First-principles data

1. monoclinic B4SbAsP2 (space group Pm, No. 6), SL with (m, n) = (2, 2): PBEsol+D3(BJ) (remark: doubtful: the gap is so narrow that the bands may be inverted) hole effective mass (harmonic mean over directions) 0.340 m₀
2. monoclinic BaBiO3 (space group C2/m): HSE06 hybrid DFT computed energy gap 0.90 eV
3. hexagonal U2CuAuSn2 (space group P-6m2, No. 187), SL with (m, n) = (1, 1): DFT (PBEsol) electronic DOS in a window of about ±0.4 eV centered on the Fermi energy 1.465 states/eV per atom, degree of spin polarisation around EF 37.90 %, largest on-site spin moment 2.355 Bohr magnetons
4. Zr2Pd4ZnGa (space group P-6m2), 2 + 2 superlattice: DFT (PBEsol) electronic DOS in a window of about ±0.4 eV centered on the Fermi energy 0.565 states/eV per atom
5. hexagonal Nb4Co6SiGe (space group P-6m2, No. 187), SL with (m, n) = (2, 2): MACE-MPA-0 (machine-learned potential) GH 94.14 GPa, Hill-averaged Young's modulus 248.2 GPa, Hill-averaged Poisson ratio 0.318, longitudinal acoustic velocity (polycrystalline average) 6.326 km s⁻¹, isotropic aggregate VS 3.267 km s⁻¹, Debye temperature from elastic constants 463.6 K
6. tetragonal aluminum arsenide (space group P42/mnm, No. 136): DFT-LDA atomic volume 23.8 A^3/atom [experimental value: AlAs (F-43m): volume = 22.67 Å³/atom (diffraction)]
7. LiSmTeSe (space group R3m), 1 + 1 superlattice: r2SCAN meta-GGA atomic volume 27.2 A^3/atom
8. hexagonal YLu (space group P-6m2, No. 187), SL with (m, n) = (1, 1): MACE-MPA-0 (machine-learned potential) atomic volume 30.6 A^3/atom